{"formula": "ScAsS", "sg": "Pnma", "xc": "r²SCAN", "computed band gap [eV]": 0.19}
{"formula": "Ir2B", "sg": "P42/mnm", "xc": "HSE06", "computed band gap [eV]": 0.00}
{"formula": "SrGa2P2", "sg": "P2/m", "xc": "HSE06", "computed band gap [eV]": 1.03}
{"formula": "MgZnSe2", "sg": "P-4m2", "xc": "TASK", "computed band gap [eV]": 3.57}
{"formula": "MgSn2F6", "sg": "Pmn21", "xc": "DD-r²SCANH with spin-orbit coupling", "computed band gap [eV]": 6.97}
{"formula": "WSb2O6", "sg": "Pmn21", "xc": "HSE06", "computed band gap [eV]": 2.97, "measured": "WSb2O6 (P-1): band gap 2.38 eV (nanostructure, UV-vis absorption edge of a suspension)"}
{"formula": "La2ScAlO6", "sg": "R-3", "xc": "HSE06", "computed band gap [eV]": 6.06}
{"formula": "Cu3GaTiSe4", "sg": "P-43m", "xc": "HSE06", "computed band gap [eV]": 2.24}
{"formula": "MgZr4N6", "sg": "P-1", "xc": "HSE06", "computed band gap [eV]": 1.57}
{"formula": "CsHgAlSe3", "sg": "P21/c", "xc": "HSE06", "computed band gap [eV]": 2.94}
{"formula": "Sb2S5", "sg": "P21/c", "xc": "DD-RSH-CAM with spin-orbit coupling", "computed band gap [eV]": 1.86}
{"formula": "Ca2InO(OH)3", "sg": "R3m", "xc": "HSE06", "computed band gap [eV]": 1.54}
{"formula": "Ga2SnSe3", "sg": "P3m1", "xc": "HSE06", "computed band gap [eV]": 1.48}
{"formula": "MoAl2As2S2", "sg": "R3m", "xc": "r²SCAN", "computed band gap [eV]": 1.03}
{"formula": "Ge2Si2IBr", "sg": "P2/m", "xc": "HSE06", "computed band gap [eV]": 1.37}
{"formula": "PtPaSe", "sg": "P4/nmm", "xc": "r²SCAN+rVV10", "computed band gap [eV]": 0.00}
{"formula": "AgHg2GaS4", "sg": "I-42m", "xc": "HSE06", "computed band gap [eV]": 1.19}
{"formula": "KCd6ScTe8", "sg": "P-3m1", "xc": "DD-r²SCANH with spin-orbit coupling", "computed band gap [eV]": 1.79}
{"formula": "Ag2NiGa2Te5", "sg": "C2", "xc": "r²SCANh", "computed band gap [eV]": 0.89}
{"formula": "TlH2PO4", "sg": "P-1", "xc": "HSE06", "computed band gap [eV]": 5.42}
{"formula": "GaAl3P4", "sg": "Cm", "xc": "r²SCAN+rVV10", "computed band gap [eV]": 1.93}
{"formula": "Ca2OBr2", "sg": "P21/m", "xc": "HSE06", "computed band gap [eV]": 5.32}
{"formula": "Pa3Ru2RhSn3", "sg": "P-62m", "xc": "r²SCAN", "computed band gap [eV]": 0.00}
{"formula": "GeAs2", "sg": "P-421m", "xc": "HSE06", "computed band gap [eV]": 1.39, "measured": "GeAs2 (orthorhombic GeAs2 type, Pbam): band gap 1.06 eV"}